Computed values

We ran PBEsol on neutral V$_{N}$ (site 5 of 5) in Al$_{2}$B$_{3}$N$_{5}$ (Cm) (supercell of 30 atoms) and found that its net spin magnetic moment per cell is 1 Bohr magnetons and its maximum atom-resolved spin moment is 0.122 Bohr magnetons. When the (001) surface of Ruddlesden-Popper Ba2PbO4 (I4/mmm) (6.7 Å film) is calculated with HSE06@PBE, the theoretical band gap is 2.38 eV. Experiment gives bulk Ba2PbO4 (tetragonal, I4/mmm) a band gap of 1.7 eV (powder).